At the PBEsol level, Na2InSbI6 (space group R3) shows a calculated VBM–CBM gap of 1.00 eV.
According to N12-SX, Y2AlInO6 (space group Cm, monoclinic) (-3% (100) biaxial strain, out-of-plane dimension fixed) has a calculated VBM–CBM gap of 4.95 eV.
At the HSE06+D3(BJ) level, SiGe3Te4I4 (space group P1, triclinic) shows a calculated VBM–CBM gap of 0.88 eV.
Measurements on LuVO4 (I41/amd) find a band gap of 3.76 eV (optical absorption). At the HSE06 level, scheelite-type LuVO4 (space group I41/a) shows a calculated VBM–CBM gap of 4.18 eV.